At the HSE06@PBE level, the (11-20) facet of hexagonal Ca3SSe2 [P-6m2] (film thickness 10.2 Å) shows a computed bandgap of 3.15 eV.
According to PBEsol, the (100) facet of orthorhombic ordered W0.25Mo0.75C [Imm2] (film thickness 5.8 Å) has a computed bandgap of 0.00 eV.
At the PBEsol level, cubic Nb4Si3C [Pm-3m] shows a computed bandgap of 0.00 eV.
According to PBE, the (010) facet of orthorhombic ordered Sn0.5Ge0.5O2 [Cmmm] (film thickness 13.3 Å) has a computed bandgap of 0.83 eV.
At the HSE06@PBE level, monoclinic In6Te2SeS3 [Cm] shows a computed bandgap of 0.75 eV.
At the r2SCAN level, Ga2AlAsSb2 [P3m1] shows a computed bandgap of 0.00 eV.
At the HSE06@PBE level, the (010) facet of orthorhombic AlGa2N3 [Imm2] (film thickness 18.9 Å) shows a computed bandgap of 3.48 eV. As measured, AlGa2N3 (alloy, P63mc) has a band gap of 4.09 eV (film, photoluminescence peak).
At the PBE level, the (11-20) facet of trigonal In3As2Sb [P3m1] (film thickness 6.6 Å) shows a computed bandgap of 0.36 eV.
According to GW (G₀W₀@PBEsol), cubic diamond (C) has a computed bandgap of 5.44 eV. In the lab, C (Fd-3m) shows a band gap of 5.33 eV (diamond, indirect).
According to PBE+D3(BJ), a (111) film of AuAg3 (slab thickness of about 7 Å) has a computed bandgap of 0.00 eV.
At the PBEsol level, monoclinic Ti2HfGeO8 [Pm] shows a computed bandgap of 2.92 eV.
According to HSE06@PBE, a sheet of monoclinic SnGeSeTe [P2_1/m] (1-layer-thick film) has a computed bandgap of 1.15 eV.
At the HSE06 level, the (001) facet of spinel TiS2 (film thickness 9.8 Å) shows a computed bandgap of 0.94 eV. When bulk TiS2 (CdI2 type, P-3m1) is measured, the band gap is 0.3 eV (single crystal).
At the rev-vdW-DF2 level, a sheet of 4Hc-TaSe2 [P63mc] (2 layers) shows a computed bandgap of 0.00 eV. Measurements on bulk TaSe2 (P63/mmc) find a band gap of 0 eV (a metal, no gap).
At the PBE level, the (010) facet of orthorhombic AlTa [Cmmm] (film thickness 10.5 Å) shows a computed bandgap of 0.00 eV. When bulk AlTa (phase not stated) is measured, the band gap is 0 eV (metallic, no gap).
At the PBE level, the (100) surface of D022 TaAl3 [I4/mmm] (9.7 Å film) shows a computed bandgap of 0.00 eV. Experimentally, bulk TaAl3 (I4/mmm) has a band gap of 0 eV (metallic, no gap).